Calculated properties

We ran r2SCAN on WNiBe [Pnma] and found that its volume is 10.9 Å³ per atom.
We ran PBEsol on ZnBe3Mo4N8 (zinc beryllium molybdenum nitride) [Pm, No. 6] and found that its volume is 9.1 Å³ per atom.
We ran r2SCAN on Ni7Fe10O24 (nickel iron oxide) [C2/m, No. 12] and found that its gain of a non-collinear order over the lowest collinear one is 0.0 meV per magnetic atom, its gain of a non-collinear order with the crystal held is 0.0 meV per magnetic atom, its gain of a non-coplanar order over the lowest flat or collinear one is 0.0 meV per magnetic atom, its gain of the lowest order found, collinear or not, over the try's own is 0.0 meV per magnetic atom, its net moment per magnetic atom with spins free to turn is 0.00 μB and its magnetisation with spins free to turn is 0.00 T.
When La3NbS5 (lanthanum niobium sulfide) [C2/m, No. 12] is calculated with r²SCAN+rVV10, the formation energy is -2.15 eV per atom.
When zirconium triselenide (ZrSe3) [P21/m, No. 11] is calculated with HSE06, the calculated least direct gap is 1.38 eV.
We ran r2SCAN on Co3Ga4 intermetallic [R-3m, No. 166] and found that its shear modulus is 76 GPa and its Young's modulus is 194 GPa.
We ran r2SCAN on HfTa2 intermetallic [I4/mmm, No. 139] and found that its formation energy is 0.10 eV per atom.
We ran r²SCAN+rVV10 on the (10-3) surface of Cs8MoAs14O4 [C2] and found that its ionization potential is 3.22 eV.
When Ti4Mn4Al [I4mm] is calculated with r2SCAN, the net magnetic moment is 0.00 μB per atom.
When LiNbCrB6 (lithium niobium chromium boride) [P63/mmc, No. 194] is calculated with r2SCAN, the net magnetic moment is 0.00 μB per atom.
When Ag2CoAlF7 (silver cobalt aluminum fluoride) [C2/c, No. 15] is calculated with r²SCAN+U, the bulk modulus is 79 GPa.
We ran HSE06+D3 on PtGa2SiS6 [P-1, No. 2] and found that its calculated least direct gap is 1.77 eV and its density is 4.57 g/cm³.
When Ba2NiSeO6 [R-3m] is calculated with r²SCAN+U, the density is 6.43 g/cm³ and the energy above competing phases is 37 meV/atom.
We ran r²SCAN+U on FeO [C2/c] and found that its calculated band gap is 1.68 eV.
We ran r²SCAN+rVV10 on AgBi2Te4 (silver bismuth telluride) [P-1, No. 2] and found that its formation energy is -0.18 eV per atom.
We ran r2SCAN on HfAl3Si (hafnium aluminum silicide) [Pbcm, No. 57] and found that its volume is 16.9 Å³ per atom.
We ran r2SCAN on Sc3Co3Ga2Sn intermetallic [P-62m, No. 189] and found that its volume is 16.7 Å³ per atom.
We ran r²SCAN+rVV10 on Rh(BF4)F2 [P-1] and found that its density is 4.27 g/cm³, its energy above competing phases is 27 meV/atom and its cohesive energy is 4.58 eV/atom.
When Sr3BiMn2Ti2O12 [Cc, No. 9] is calculated with r2SCAN, the lead of the best altermagnetic order over the best other is -62.4 meV per magnetic atom.
We ran r2SCAN on thulium(II) telluride (TmTe) [P-6m2, No. 187] and found that its volume is 28.1 Å³ per atom. Measurements on TmTe (Fm-3m) find a volume of 27.57 Å³/atom (diffraction).
When the (101) surface of Ba3Mn2As2Te2 [Pnma] is calculated with r²SCAN+rVV10, the ionization potential is 3.18 eV.
When Ti4ON3 [Pm-3m, No. 221] is calculated with r2SCAN, the net magnetic moment is 0.00 μB per atom.
When RbFeSiO4 [P21/c, No. 14] is calculated with r²SCAN+U, the volume is 16.1 Å³ per atom.
We ran r²SCANh on Rb2Ba3Fe4WO13 [P63mc] and found that its calculated band gap is 3.25 eV.